PdRu (P-6m2), 3 + 3 superlattice by PET-OMAD-S (machine-learned potential) -> average volume per atom 14 Å³ per atom
YScTi₄Co₂ (Pm), (1+1) SL by GGA-PBEsol -> average volume per atom 17 Å³ per atom
ordered In₀.₅Ga₀.₅P₀.₅As₀.₂₅Sb₀.₂₅ (C2), (3+3) SL by r²SCAN -> average volume per atom 26 Å³ per atom
ordered CaPb₂Te₁.₅Se₁.₅ (Pmmm), (1+1) SL by GGA-PBEsol -> average volume per atom 30 Å³ per atom
ordered MnCoPtAl₀.₅Ga₀.₅ (Pmn2₁), (2+2) SL by GGA-PBEsol -> average volume per atom 13 Å³ per atom
ordered Sc₂Sn₀.₅Ge₀.₅S (P2/m), (1+1) SL by PET-MAD-S 1.6 (machine-learned potential) (remark: doubtful: it relaxed to a cell whose proportions differ from the given one's by over 8%) -> average volume per atom 20 Å³ per atom
Ti₂Mn (I4/mmm) by TPSS -> average volume per atom 14 Å³ per atom
chalcopyrite zinc silicon arsenide (I4̄2d) by r²SCAN -> average volume per atom 21 Å³ per atom
SrMg₂P₂ (I4/mmm) by HSE -> average volume per atom 23 Å³ per atom
CuNiAlB₂ (Cmmm), (1+1) SL by GGA-PBEsol -> average volume per atom 10 Å³ per atom
ordered InAs₀.₅P₀.₅ (Cm) by LAK -> average volume per atom 28 Å³ per atom
ordered Ta₀.₅Nb₀.₅V₂ (F4̄3m) by SevenNet-l3i5 (machine-learned potential) -> average volume per atom 15 Å³ per atom
rock-salt lead selenide (Fm3̄m) by HSE -> average volume per atom 29 Å³ per atom; vs experiment: volume 28.71 Å³/atom (diffraction)
Ag₂AuSn (P3m1) by GGA-PBEsol -> average volume per atom 19 Å³ per atom
ordered K₀.₅Na₀.₅NbO₃ (P4mm), (2+2) SL by GGA-PBEsol -> average volume per atom 13 Å³ per atom
FrKAgAuTe₂ (P3m1), (1+1) SL by r²SCAN -> average volume per atom 35 Å³ per atom
RhPt₂Ga₂ (Cmmm) by GGA-PBEsol -> average volume per atom 15 Å³ per atom
ε-triiron nitride by GGA-PBEsol -> average volume per atom 10 Å³ per atom; vs experiment: volume 10.58 Å³/atom (diffraction)
NiRuAl₃ (Cmme), (2+2) SL by BEEF-vdW -> average volume per atom 13 Å³ per atom
La₂Lu₂Ge₂O (I4/mmm) by HSE12s -> average volume per atom 24 Å³ per atom
AuInGeSe₄ (I4̄) by GGA-PBEsol -> average volume per atom 25 Å³ per atom
NbSeSH (P3m1), (3+3) SL by r²SCAN+D3(BJ) -> average volume per atom 16 Å³ per atom
FeCoRuGe (F4̄3m), (1+1) SL by GGA-PBEsol -> average volume per atom 12 Å³ per atom
ScSbIn₂O₆ (R3), (1+1) SL by OFR2 -> average volume per atom 13 Å³ per atom